DFT results

crystal; symmetry; system; functional; volume [Å³ per atom]; experimental value
Ga2BP3; Imm2; -3% (001) biaxial strain; DFT-PBEsol; 16.2; -
corundum-type titanium(III) oxide; -; +3% (0001) biaxial strain; DFT-PBEsol; 10.5; unstrained Ti2O3 (R-3c): volume 10.44 Å³/atom (diffraction)
bismuth ruthenate pyrochlore; -; -; DFT-r2SCAN; 12.4; -
Sc2YAlO6; R3; -; MACE-MPA-0 (machine-learned potential); 11.6; -
η-AuSn4; Ccce; -; DFT-PBE; 26.4; AuSn4 (Aea2): volume 24.84 Å³/atom (diffraction)
CeFeCoGe2; I-4m2; -; DFT-PBEsol; 15.8; -
Nb3AsP2; Fdd2; -; DFT-r2SCAN; 16.5; -
Ag3CuI4; P-43m; +2.4% (110) biaxial strain; GFN1-xTB (tight binding); 34.9; -